PBEsol predicts that Au8Ga2Sb in C2/m has an atomic volume of 17.8 A^3/atom.
PBEsol predicts that TlSbO4 in Cmmm, orthorhombic has an atomic volume of 13.3 A^3/atom.
MACE-MPA-0+D3(BJ) (machine-learned potential) gives InGaO3 in Cmc21 an atomic volume of 12.8 A^3/atom. As measured, InGaO3 (P63/mmc) has a volume of 11.42 Å³/atom (diffraction).
SevenNet-l3i5 (machine-learned potential) predicts that GaSn2Bi in I-42d, tetragonal has an atomic volume of 35.3 A^3/atom.